crystal; symmetry; system; functional; remark; result; experimental value
ZnCd₃S₃Se; Amm2; -; DFT (PBEsol); -; "lattice constant a 4.075 Å; lattice constant b 8.187 Å; lattice constant c 11.59 Å; density 4.964 g/cm³; mean distance to the nearest neighbour 2.458 Å"; -
Pt₄ZrHfSc₂La₂; C222; -; r2SCAN meta-GGA; -; "lattice constant a 6.476 Å; lattice constant b 10.98 Å; lattice constant c 6.478 Å; density 10.23 g/cm³; mean distance to the nearest neighbour 2.837 Å; shortest distance from Pt to its first shell of neighbours 2.661 Å"; -
MnFeGe; Pmmn; at 4 GPa; r2SCAN meta-GGA; -; "lattice constant a 3.085 Å; lattice constant b 3.854 Å; lattice constant c 6.543 Å; density 7.829 g/cm³; mean distance to the nearest neighbour 2.430 Å; shortest distance from Mn to its first shell of neighbours 2.449 Å"; -
Na2FeC5N6H4O3; Pnnm; -3% biaxial strain in the (001) plane; DFT (PBEsol); -; "lattice constant a 5.847 Å; lattice constant b 11.80 Å; lattice constant c 15.87 Å; density 1.806 g/cm³; mean distance to the nearest neighbour 1.255 Å; shortest distance from Na to its first shell of neighbours 2.449 Å"; "Na2FeC5N6H4O3 (Pnnm): a = 6.22 Å (X-ray rotation photographs, on the paper's own axes); unstrained Na2FeC5N6H4O3 (orthorhombic, Pnnm): density 1.72 g/cm³"
SnPtS4; P-3m1; -; HSE06+D3; -; "lattice constant a 3.584 Å; lattice constant c 22.50 Å; density 5.866 g/cm³; mean distance to the nearest neighbour 2.461 Å"; -
Cu₆Ba₃SiGe₂; C2/m; -; r2SCAN meta-GGA; -; "lattice constant a 7.309 Å; lattice constant b 12.66 Å; lattice constant c 6.151 Å; density 6.147 g/cm³; mean distance to the nearest neighbour 2.620 Å; β of the conventional cell 113.4 °"; -
Rb2CuAuCl2Br4; I4/mmm; at 0.5 GPa; HSE06 hybrid DFT; -; "lattice constant a 7.554 Å; lattice constant c 10.77 Å; density 4.441 g/cm³; mean distance to the nearest neighbour 2.634 Å; change in volume -3.750 %"; -
CaLi4P2; R-3m; -; DFT (PBEsol); -; "lattice constant a 4.191 Å; lattice constant c 22.30 Å; density 1.906 g/cm³; mean distance to the nearest neighbour 2.544 Å"; -
orthorhombic CV₂; -; at 2.5 GPa; r2SCAN meta-GGA; -; "lattice constant a 4.498 Å; lattice constant b 5.729 Å; lattice constant c 4.992 Å; density 5.880 g/cm³; mean distance to the nearest neighbour 1.999 Å; shortest distance from V to its first shell of neighbours 1.999 Å"; "CV2 (Fe2N type, P63/mmc) at ambient pressure: density 5750 kg/m³; CV2 (Pbcn): a = 4.57, b = 5.742, c = 5.026 Å (diffraction, on the paper's own axes)"
stannite SnHgCu₂Se₄; I4̄2m; -; r2SCAN meta-GGA; -; "lattice constant a 5.868 Å; lattice constant c 11.48 Å; density 6.402 g/cm³; mean distance to the nearest neighbour 2.474 Å; shortest distance from Hg to its first shell of neighbours 2.689 Å; longest distance from Hg to its first shell of neighbours 2.689 Å"; a = 5.829 Å (powder X-ray diffraction), density 6.45 g/cm³ (tetragonal, experimental density)
TaY₃O₇; Cmcm; -1% biaxial strain in the (010) plane; r2SCAN meta-GGA; -; "lattice constant a 7.336 Å; lattice constant b 10.57 Å; lattice constant c 7.397 Å; density 6.483 g/cm³; mean distance to the nearest neighbour 2.086 Å; shortest distance from Ta to its first shell of neighbours 1.972 Å"; -
Sn₂Rh; Cmce; +2% biaxial strain in the (010) plane; r2SCAN meta-GGA; -; "lattice constant a 12.55 Å; lattice constant b 6.230 Å; lattice constant c 6.444 Å; density 8.971 g/cm³; mean distance to the nearest neighbour 2.777 Å; shortest distance from Rh to its first shell of neighbours 2.775 Å"; unstrained Sn2Rh (CoGe2 type): density 9.39 g/cm³ (low-temperature form)
Pd4AuCuSn4; Pm; +1.2% uniaxial strain along [010]; r2SCAN meta-GGA; -; "lattice constant a 5.525 Å; lattice constant b 4.512 Å; lattice constant c 7.624 Å; density 10.15 g/cm³; mean distance to the nearest neighbour 2.653 Å; shortest distance from Pd to its first shell of neighbours 2.569 Å"; -
Ni₄Au₃; C2/m; no spin; r2SCAN meta-GGA; -; "lattice constant a 8.135 Å; lattice constant b 3.888 Å; lattice constant c 6.099 Å; density 14.51 g/cm³; mean distance to the nearest neighbour 2.540 Å"; -
Ge2Bi2S5; P-3m1; -; r²SCAN+rVV10; -; "lattice constant a 3.924 Å; lattice constant c 15.64 Å; density 5.762 g/cm³; mean distance to the nearest neighbour 2.712 Å; shortest distance from Ge to its first shell of neighbours 2.713 Å; longest distance from Ge to its first shell of neighbours 2.727 Å"; -
C₂₀H₈N₂S₄; P2₁/c; at 1 GPa; HSE06+D3; -; "lattice constant a 11.03 Å; lattice constant b 4.957 Å; lattice constant c 17.55 Å; density 1.768 g/cm³; mean distance to the nearest neighbour 1.270 Å; shortest distance from H to its first shell of neighbours 1.078 Å"; C20H8N2S4 (P21/c): a = 25.72, c = 17.064 Å (single crystal, 173.1 K, single-crystal X-ray diffraction, on the paper's own axes)
BiIn₂SbO₈; Immm; -; r2SCAN meta-GGA; -; "lattice constant a 6.551 Å; lattice constant b 6.728 Å; lattice constant c 7.003 Å; density 7.406 g/cm³; mean distance to the nearest neighbour 2.031 Å"; -
Cu₄I₃Cl; P4̄3m; -; r2SCAN meta-GGA; -; "lattice constant a 5.864 Å; density 5.521 g/cm³; mean distance to the nearest neighbour 2.465 Å; shortest distance from Cl to its first shell of neighbours 2.389 Å; longest distance from Cl to its first shell of neighbours 2.389 Å"; -
ZrAl₂BaO₆; R32; -; HSE06 hybrid DFT; -; "lattice constant a 5.332 Å; lattice constant c 13.12 Å; density 5.836 g/cm³; mean distance to the nearest neighbour 1.990 Å"; -
CuYSi; P6₃/mmc; -; DFT (PBEsol); -; "lattice constant a 4.085 Å; lattice constant c 7.481 Å; density 5.546 g/cm³; mean distance to the nearest neighbour 2.576 Å"; a = 4.147, c = 7.448 Å (diffraction)
C₂H₄N₄; P2₁/c; -; r²SCAN+D3(BJ); doubtful; lattice constant a 3.660 Å; a = 3.787, b = 12.409, c = 9.118 Å (single crystal, 200 K, single-crystal X-ray diffraction, on the paper's own axes)
Hf2Co6C; Fm-3m; no spin; DFT (PBEsol); -; "lattice constant a 7.391 Å; density 11.89 g/cm³; mean distance to the nearest neighbour 2.048 Å"; -
MoV₂O₈; Cmm2; -; r2SCAN meta-GGA; -; "lattice constant a 3.656 Å; lattice constant b 19.21 Å; lattice constant c 4.070 Å; density 3.785 g/cm³; mean distance to the nearest neighbour 1.729 Å"; a = 3.62, b = 19.4, c = 4.13 Å (diffraction, on the paper's own axes)
Ga₃InP₂Sb₂; Cmm2; -; r2SCAN meta-GGA; -; "lattice constant a 8.309 Å; lattice constant b 8.362 Å; lattice constant c 5.921 Å; density 5.082 g/cm³; mean distance to the nearest neighbour 2.497 Å; shortest distance from Sb to its first shell of neighbours 2.614 Å"; -